Calculated properties

- rock-salt MgS (space group Fm-3m), (001) surface, 15.7 Å film: r²SCAN VBM depth below vacuum 5.76 eV
- orthorhombic TaW2 (space group Fmmm), (001) facet, thickness t = 6.7 Å: PBE DOS near E_F (about ±0.2 eV) 0.923 states/eV per atom
- PtCu4 (space group R-3m): MEAM (force field) incompressibility 167 GPa
- monoclinic SnGe3Si2N8 (space group Pm), neutral N monovacancy (site 8 of 8), calculated in a cell of 28 atoms: LDA (remark: doubtful) total spin magnetic moment of the cell 0.248 μB, maximum site-projected spin moment 0.072 μB
- monoclinic Na5InSe4 (space group P21/m): MACE-MPA-0 (machine-learned potential) incompressibility 21 GPa
- body-centered tetragonal In, (110) facet, thickness t = 19.5 Å: LDA (remark: doubtful: it includes the strain energy of another functional's geometry) γ_surf 0.60 J m⁻² [lab value: In (I4/mmm): mean surface energy 0.674 J/m² (high temperature, near melting point)]
- orthorhombic HfWCo2Si2 (space group Pmc21), (010) facet, thickness t = 7.1 Å: PBE DOS near E_F (about ±0.2 eV) 0.929 states/eV per atom
- Pt2Mo-type VNi2, (010) facet, thickness t = 7.1 Å: PBE DOS near E_F (about ±0.2 eV) 1.341 states/eV per atom
- monoclinic SnSSe (space group Cm): optB88-vdW (remark: doubtful: it includes the strain energy of another functional's geometry) ΔE_f -0.44 eV per atom
- ScCuSi, (10-10) slab, roughly 11 angstroms thick, using the ordered phase's crystallographic axes, outermost scandium atoms replaced by cadmium: PBEsol mean nearest-neighbor separation 2.520 Å, thickness t measured between outermost atomic centres 9.920 Å, distance from a substituted site to the nearest host atom in the film 2.632 Å
- PdNiInSb (space group Pmn21), (100) surface, 5.5 Å film: optB88-vdW WF 4.22 eV
- LaCu3Pt2 (space group P6/mmm): r²SCAN DOS near E_F (about ±0.4 eV) 0.318 states/eV per atom, enthalpy of mixing ΔH_mix from the P6/mmm end members LaCu5 and LaPt5 -157.2 meV/atom
- Ge4TeS3Se4, two-dimensional (2D) nanosheet: PBEsol (remark: doubtful: it includes the strain energy of another functional's geometry) mixing energy relative to isostructural GeSSe and GeTeSe sheets 7.090 meV/atom
- WMo2S6, sheet: RPBE electron affinity (EA) 4.22 eV
- tetragonal HfZr2TiO8 (space group I-4): PBEsol maximum phonon frequency at Γ (simulation cell) 730.3 cm⁻¹
- tetragonal ThCo2As2 (space group P4/nmm), (100) facet, thickness t = 6.2 Å: r²SCAN DOS near E_F (about ±0.2 eV) 0.503 states/eV per atom, spin polarization around the Fermi energy 16.70 %, maximum site-projected spin moment 1.313 μB
- monoclinic Na4B2O5 (space group C2/c): PBE V/N 11.8 Å^3/atom [lab value: volume 11.42 Å³/atom (diffraction)]
- rhombohedral ScAlO3 (space group R3c), Zr at the Al position, 12.5% Zr substitution: PBEsol lattice parameter a 5.124 Å, lattice constant c 13.36 Å, ⟨d⟩ from the doped site to its 6 NNs 2.095 Å, lattice volume change on a per-atom basis 3.733 %
- WTe2, I at the Te position in a sheet, 1 of 24 replaced: PBEsol lattice parameter a 3.479 Å, thickness t measured between outermost atomic centres 3.798 Å, ΔA_atom/A_atom -0.522 %
- rhombohedral Ga4C3 (space group R-3m): PBEsol lattice parameter a 3.409 Å, lattice constant c 26.35 Å
- orthorhombic Ti2GeO6 (space group C222): PBEsol theoretical band gap E_g 3.75 eV
- InGa2Se3 (space group P3m1): PBE+D3(BJ) lattice parameter a 3.857 Å, lattice constant c 24.16 Å
- cubic SnF2 (space group Fm-3m): LDA ΔE_f -2.35 eV per atom [lab value: SnF2 (C2/c): formation enthalpy -648.5 kJ/mol, or -2.24 eV/atom (298.15 K)]
- tetragonal Ti3CrN4 (space group P4/mmm): PBEsol DOS near E_F (about ±0.4 eV) 0.448 states/eV per atom, spin polarization around the Fermi energy 9.37 %, maximum site-projected spin moment 1.903 μB